* Al1 Ga2 N1 P2 (Cm, no. 8): PBE shortest distance between two atoms 1.895 Å
* rock salt hafnium carbide (Fm-3m, no. 225): PBEsol lattice constant a 4.605 Å, density 12.96 g/cm³, mean distance to the nearest neighbour 2.302 Å, shortest distance between two atoms 2.302 Å [experiment: a = 4.639 Å (NaCl type), density = 12.7 g/cm³ (face-centred cubic, theoretical density)]
* ZrTa2C3 (P-3m1), (10-10) surface, 11.0 Å film: PBEsol work function 4.45 eV
* Pb2SeTe (P1), neutral Te-on-Pb antisite (site 5 of 6), 24-atom cell, from the pure elements: r²SCAN defect formation energy 2.14 eV
* In1 Na1 Se2 (R-3m, no. 166), Ti dopant on an In site, dopant: Ti, 14.3%: r²SCAN largest spin moment on one atom 0.759 μB
* Gd2O3 (Ia-3), Ca substituting for Gd (site 2 of 2), 1 in 16: PBEsol lattice constant a 10.71 Å, mean distance from the doped site to its 6 nearest neighbours 2.366 Å, change in volume per atom -0.329 %
* silicon phosphide (SiP), neutral missing P atom (site 1 of 3) in a sheet, 36-atom supercell: PBE work function 4.89 eV
* Ca3LaSn2 (P-3m1): PBE volume 31.2 Å³ per atom
* alpha-Al2O3 (R-3c): WC (remark: doubtful: it includes the strain energy of another functional's geometry) energy of formation -3.12 eV per atom [experiment: formation enthalpy = -3.4735 eV/atom (rhombohedral, 298 K)]
* Fe2 Ge1 O4 (Fd-3m, no. 227): LDA density of states within about 0.4 eV of the Fermi level 0.487 states/eV per atom, spin polarisation near the Fermi level -98.76 %, largest spin moment on one atom 3.584 μB [experiment: ordered moment = 4.05 μB (for Fe, 1.8 K, neutron powder diffraction)]
* O1 Pt1 S1 (P3m1, no. 156): r²SCAN+rVV10 volume 14.2 Å³ per atom
* TiC (P63/mmc), (10-10) surface, 9.3 Å film: PBEsol work function 3.74 eV [experiment: TiC (Fm-3m): work function = 3.35 eV (effective Richardson value, thermionic emission)]